DFT-r2SCAN predicts that Sc2SbBi [P63/mmc] (at 4 GPa) has an a of 4.128 Å, a lattice constant c of 13.61 Å, a density of 6.953 g/cm^3, an average nearest-neighbor distance of 2.908 Å, a shortest center-to-vertex distance in the Bi coordination polyhedron of 2.971 Å and a longest Bi–neighbour distance in the first coordination sphere of 2.971 Å.
DFT-r2SCAN gives Cu3Au-type MnPt3 an a of 3.909 Å, a density of 17.79 g/cm^3, an average nearest-neighbor distance of 2.764 Å, a shortest center-to-vertex distance in the Mn coordination polyhedron of 2.764 Å and a longest Mn–neighbour distance in the first coordination sphere of 2.764 Å. In the lab, it shows a = 3.89 Å.
rVV10 gives I [P2/c] (+2% biaxial strain parallel to (001)) an a of 4.530 Å, a cell parameter along the b axis of 4.809 Å, a lattice constant c of 8.774 Å, a density of 4.910 g/cm^3, an average nearest-neighbor distance of 3.003 Å and a shortest center-to-vertex distance in the I coordination polyhedron of 3.003 Å. In experiments on unstrained I (I2 molecular solid, Cmce), the density is 4.93 g/cm³ (298 K).
r²SCAN+rVV10 predicts that TlCuSe [P4/nmm] has an a of 4.012 Å, a lattice constant c of 8.317 Å, a density of 8.605 g/cm^3 and an average nearest-neighbor distance of 2.722 Å. In experiments on TlCuSe (P4/nmm), a = 4.087, c = 8.195 Å (X-ray diffraction).
DFT-r2SCAN gives LaGa2 [P6/mmm] an a of 4.294 Å, a lattice constant c of 4.495 Å, a density of 6.441 g/cm^3 and an average nearest-neighbor distance of 2.768 Å. In experiments on it, a = 4.32, c = 4.416 Å (AlB2 type).
DFT-r2SCAN predicts that TaVGa2 [Amm2] has an a of 3.726 Å, a cell parameter along the b axis of 3.321 Å, a lattice constant c of 9.906 Å, a density of 10.06 g/cm^3, an average nearest-neighbor distance of 2.488 Å and a shortest center-to-vertex distance in the V coordination polyhedron of 2.577 Å.
HSE06+D3 predicts that TiP2O6F2 [P-3m1] (+1.5% biaxial strain parallel to (0001)) has an a of 5.296 Å, a density of 2.825 g/cm^3, an average nearest-neighbor distance of 1.551 Å, a shortest center-to-vertex distance in the P coordination polyhedron of 1.506 Å, a longest P–neighbour distance in the first coordination sphere of 1.543 Å and an out-of-plane strain normal to (0001) of -1.886 %.
DFT-HSE06 predicts that ordered Al0.25In0.75P0.5As0.25Sb0.25 [P1] (ε_[010] = -1%, uniaxial) has an a of 6.027 Å, a cell parameter along the b axis of 5.952 Å, a lattice constant c of 7.316 Å, a density of 4.863 g/cm^3, an average nearest-neighbor distance of 2.495 Å and a shortest center-to-vertex distance in the As coordination polyhedron of 2.487 Å.